Computed values

## TcLi47O23N (space group Pm, monoclinic)
PBE0 results
calculated band gap Eg: 3.36 eV

## AlMg4SbTe4 (space group I-4, tetragonal)
HSE results
calculated band gap Eg: 2.53 eV

## lanthanum yttrium iridium nitride (LaY2IrN) (space group Cmcm, orthorhombic)
r²SCAN results
formation enthalpy: -1.03 eV atom⁻¹

## cadmium zirconate (space group Pnma, orthorhombic)
r²SCAN results
ε∞ (r2SCAN): 4.89

## tantalum hemicarbide (space group P6_3/mmc, hexagonal)
r²SCAN results
average volume per atom: 14.1 Å³/atom
expt.: Ta2C (P-3m1): volume 13.77 Å³/atom (293 K, diffraction)

## La3CBi (space group Cmmm)
r²SCAN results
remark: the magnetic order is undecided
maximum local magnetic moment: 0.06 μB
magnetisation μ0M: 0.04 T
magnitude of the spin polarisation of the Fermi-level density of states: 1 %

## lanthanum cerate(1 1 0) slab (space group Fd-3m, cubic)
r²SCAN results
E_surf: 0.97 J m-2

## GdCuHg10Se4S8 (space group P1), (101) surface
r2SCAN+rVV10 results
E_surf: 0.40 J m-2